Computed values

Task: estimate the rigid-ion Morse (force field) result for Sc2ZnSnO6 [R3] (-2% uniaxial strain along [0001]).
Answer: energy relative to the unstrained cell 3.063 meV/atom and uniaxial stress, positive in tension -4.246 GPa

Task: estimate the DFT-LDA result for MgZn2O3 [I4/mmm] (+2.25% biaxial strain in the (001) plane).
Answer: calculated band gap 1.50 eV
When MgZn2O3 (alloy, P63mc) is measured, the band gap is 3.99 eV (film, optical transmission).

Q: What does HSE06 hybrid DFT give for YTaAs [I4/mmm] (+2.25% biaxial strain in the (001) plane) (remark: doubtful: the k-mesh, or the interpolation on it, may be too coarse)?
A: The density of states within about 0.2 eV of the Fermi level is 0.509 states/eV per atom.

Q: What does DFT (PBEsol) give for BiNbO4 [C2/c] (+2% biaxial strain in the (001) plane, other dimensions held) (remark: without LO-TO splitting)?
A: The top optical phonon is 732 cm-1.
When unstrained BiNbO4 (Pnna) is measured, the highest zone-centre phonon is 894 cm⁻¹ (powder, Raman scattering at room temperature).